Computed values

DFT (PBE) gives Heusler compound Ru2CrSi(110) surface (8.3 Å film) (remark: not the ground state) a WF of 4.65 eV.

DFT (PBE) predicts that AuPd(11-20) surface (space group R-3m) (8.5 Å film) has a WF of 5.05 eV.

r2SCAN+rVV10 predicts that dhcp palladium(0001) surface (11.3 Å film) has a WF of 5.34 eV. In the lab, Pd (Fm-3m) shows a work function of 4.99 eV (value at 0 K, vacuum thermionic emission).

PW91 predicts that delafossite CoPdO2(10-10) surface (space group R-3m) (5.0 Å film) has a WF of 5.69 eV. As measured, CoPdO2 (R-3m) has a work function of 7.8 eV (single crystal, (0001) face, scanning tunnelling microscopy).

DFT (LDA) predicts that the (110) surface of Ti4CN3 (space group P4/mmm) (10.7 Å film) has a WF of 3.45 eV.

DFT (PBE) gives CsSeO4(001) surface (space group I41/amd) (14.6 Å film) a WF of 7.32 eV.

DFT (PBEsol) gives the (100) surface of TiTaO4 (space group I-4m2) (7.9 Å film) a WF of 3.69 eV.

DFT (PBE) predicts that the (110) surface of NbAs2 (space group I4/mmm) (12.0 Å film) has a WF of 4.26 eV.

DFT (PBEsol) gives TiSiGe(001) surface (space group P2/c) (6.3 Å film) a WF of 4.66 eV.

DFT (PBE) predicts that NiPtGeSi(110) surface (space group P4mm) (4.7 Å film) has a WF of 4.76 eV.

DFT (PBE) predicts that Pt2Si3(0001) surface (space group P63/mmc) (12.0 Å film) has a WF of 4.36 eV.

AM05 predicts that platinum(IV) fluoride(110) surface (space group Fdd2) (10.1 Å film) has a WF of 8.08 eV.

DFT (r2SCAN) predicts that face-centered cubic copper(111) surface (8.4 Å film) has a WF of 4.77 eV. Experimentally, it has a work function of 4.94 eV (fcc, (111) face, photoemission spectral width with He I).

DFT (r2SCAN) predicts that B20 rhodium monogermanide(001) surface (4.8 Å film) has a WF of 4.52 eV.

DFT (PBE) gives B2 CoFe(110) surface (8.0 Å film) a WF of 4.83 eV.

revPBE predicts that the (001) surface of In (space group Im-3m) (9.5 Å film) has a WF of 3.73 eV. Measurements on In (I4/mmm) find a work function of 4.16 eV.

DFT (r2SCAN) gives NiRuSi2(100) surface (space group P21) (9.1 Å film) a WF of 4.50 eV.

PW91+SOC gives the (110) surface of rock-salt LaAs (space group Fm-3m) (10.9 Å film) a WF of 3.36 eV.

DFT (PBEsol) gives CdPdO3(010) surface (space group Cc) (7.1 Å film) a WF of 6.24 eV.

DFT (PBEsol) predicts that a (001)-oriented film of aluminium (about 10 Å thick, with Ni for the outermost Al) has a WF of 4.56 eV.

DFT (PBEsol) predicts that Mn2CsP2(101) surface (space group I4/mmm) (11.1 Å film) has a WF of 3.76 eV.

r2SCAN+D3(BJ) gives a 2D sheet of InSbTe3 (space group C2/m) (2 layers) a WF of 5.03 eV.

DFT (PBEsol) gives the (001) surface of Fe2As (space group P4/nmm) (17.3 Å film) a WF of 3.94 eV.

DFT (PBEsol) gives a (001)-oriented film of sodium thallide (about 8 Å thick, with Rb for the outermost Na) a WF of 2.10 eV.